Computed values

PBEsol run on HZO (HfZrO4) [P21], (100) face, film thickness 5.0 Å finished: surface energy γ = 1.6 J/m^2
PBEsol run on cuprite cuprous oxide, (111) face, film thickness 7.3 Å finished: ⟨dNN⟩ = 1.826 angstrom, film thickness (nucleus to nucleus) = 6.134 angstrom, separation of the closest pair of atoms = 1.809 angstrom
PBE+D3(BJ) run on WMoS4 [P-3m1], neutral Mo interstitial, 48-atom cell (remark: doubtful) finished: computed widest DOS gap near the Fermi level EF = 0.272 eV; vs expt.: undoped WMoS4 (alloy, P63/mmc): band gap = 1.4 eV (photoluminescence at ambient conditions)
PBE run on InAlSTe2, I_Te (6-fold site) in a sheet, 25% I doping finished: D(E) averaged from about 0.4 eV below to about 0.4 eV above EF = 0.279 states/eV per atom
revPBE run on AuCuSn2 [R3], neutral V_Cu (site 1 of 3), 24-atom simulation cell finished: D(E) averaged from about 0.4 eV below to about 0.4 eV above EF = 0.375 states/eV per atom
r2SCAN+rVV10 run on WMoSi2 [P-3m1], (10-10) surface, 8.1 Å film finished: D(E) averaged from about 0.2 eV below to about 0.2 eV above EF = 0.618 states/eV per atom
SCAN run on La3AgGeS7 [P63] finished: average volume per atom = 23 Å³ per atom
PBEsol run on CdMnTi2O6 [Pc] (remark: not the ground state) finished: computed widest DOS gap near the Fermi level EF = 0.947 eV, computed gap between the highest occupied and lowest unoccupied levels = 0.947 eV